Q: What does r2SCAN+D3(BJ) give for orthorhombic iodine?
A: The mean atomic volume is 42 Å^3/atom.
Experimentally, it has a volume of 42.63 Å³/atom (diffraction).

Q: What does HISS give for In6GaP7 (R3)?
A: The mean atomic volume is 24 Å^3/atom.

Task: estimate the HSE06 result for rock-salt BaS (Fm-3m).
Answer: mean atomic volume 33 Å^3/atom
In the lab, it shows a volume of 32.58 Å³/atom (diffraction).

Q: What does LDA give for Ru₃Co₂ (I4/mmm, no. 139) (+1.2% uniaxial strain along [001])?
A: The mean atomic volume is 12 Å^3/atom.

Q: What does SevenNet-0 (machine-learned potential) give for Mg5PrY2 (I4/mmm) (at 4.5 GPa)?
A: The mean atomic volume is 25 Å^3/atom.

Task: estimate the MACE-MPA-0 (machine-learned potential) result for Sc₄BiS₃ (I4/mmm, no. 139).
Answer: mean atomic volume 20 Å^3/atom

Task: estimate the PET-OMat-S (machine-learned potential) result for La₂Ir₃CuTl₄ (P4̄m2, no. 115).
Answer: mean atomic volume 23 Å^3/atom

Q: What does GGA-PBEsol give for Sc₂TiZnN (P4/mmm, no. 123) (-3% uniaxial strain along [001])?
A: The mean atomic volume is 15 Å^3/atom.